DFT results

## tetragonal Zn6MoV (space group P4/mmm, tetragonal), +2.4% biaxial strain in (100), no Poisson relaxation
DFT (PBE) results
DOS within ~0.2 eV of EF: 0.332 states/eV per atom

## HfW2VN2 (space group P4mm), at 8 GPa
DFT (LDA) results
DOS within ~0.2 eV of EF: 0.419 states/eV per atom

## Ni3Si (space group Pm-3m), on the lattice of Ni3Ge
PW91 results
remark: doubtful
DOS within ~0.2 eV of EF: 0.506 states/eV per atom

## monoclinic W2HfSi6 (space group C2/m, monoclinic)
PET-OMat-S (machine-learned potential) results
bulk modulus B: 173 GPa

## cubic ZrBaO3, in the SrZrO3 lattice
DFT (PBE) results
Hill-averaged shear modulus GH: 105.2 GPa
polycrystalline Young's modulus (Hill): 264.0 GPa
elastic stiffness coefficient c11: 349.2 GPa
elastic stiffness coefficient c12: 94.36 GPa
elastic stiffness coefficient c44: 92.56 GPa
experiment: unstrained ZrBaO3 (Pm-3m): shear modulus 97.2 GPa (polycrystal, 96% dense, 298 K), Young's modulus 240.5 GPa (polycrystal, 96% dense, 298 K)

## 4H-Ag, initial structure: P63/mmc
PET-OMAD-S (machine-learned potential) results
Hill-averaged shear modulus GH: 44.44 GPa
polycrystalline Young's modulus (Hill): 117.9 GPa
ΔE vs. FCC: 3.52 meV/atom
VRH Poisson's ratio: 0.326
longitudinal wave velocity of the polycrystalline aggregate: 3.998 km s⁻¹
polycrystalline shear wave velocity: 2.031 km s⁻¹
experiment: Ag (Fm-3m): shear modulus 27 GPa (isotropic), longitudinal speed of sound 3.7 km/s, transverse speed of sound 1.6 km/s (0.99 fine); Ag (fcc, Fm-3m): Young's modulus 82.7 GPa, Poisson's ratio 0.37 (298 K)

## hexagonal ordered Mo0.5W0.5S2 (space group P-6m2, hexagonal)
PBE+D3(BJ) results
cell parameter a: 3.151 Å
lattice constant c: 12.10 Å
theoretical density: 6.512 g/cc
mean nearest-neighbour distance: 2.403 Å
shortest W–X distance (X in the first shell): 2.407 Å
largest W–ligand distance in the first coordination shell: 2.407 Å

## tetragonal TiBi2ZnO6 (space group P4mm, tetragonal)
MACE-MPA-0 (machine-learned potential) results
remark: doubtful: it includes the strain energy of another functional's geometry
ΔEf: -1.93 eV per atom

## rhombohedral TlSbSe2 (space group R-3m, rhombohedral)
DFT (r2SCAN) results
remark: doubtful
lattice constant c: 22.75 Å

## MoSn2 (space group P6222)
PET-OMat-S (machine-learned potential) results
ΔEf: 0.21 eV per atom

## rhombohedral WTaCAl (space group R3m, rhombohedral)
DFT (PBE) results
volume per atom: 14.2 A^3/atom

## cubic Sn3Ag (space group Pm-3m, cubic), strained +1.5% in shear between [001] and [110]
SevenNet-0 (machine-learned potential) results
energy relative to the unstrained structure: 0.014 meV/atom
τ: 0.011 GPa

## cubic Rh3Hf (space group Pm-3m, cubic), under biaxial strain of -3.6% in the (001) plane
DFT (r2SCAN) results
volume per atom: 14.5 A^3/atom
experiment: unstrained Rh3Hf (Pm-3m): volume 14.96 Å³/atom (diffraction)

## InGaN2 (space group P3m1), +1.5% uniaxial strain along [1-100]
DFT (r2SCAN) results
theoretical lowest direct band-gap energy E_dir: 0.611 eV
experiment: In0.5Ga0.5N (alloy, wurtzite, P63mc): band gap 1.75 eV (film, 295 K, optical absorption)

## tetragonal BeTeO4 (space group I-4, tetragonal), strained +1.8% in shear between [100] and [001]
DFT (r2SCAN) results
lowest zone-center optical phonon frequency (negative if imaginary): 157.4 cm^-1
average ε∞: 2.861
directionally averaged long-wavelength refractive index: 1.691

## MgFeO2 (space group R-3m)
WC results
net magnetization: 1.00 μB/atom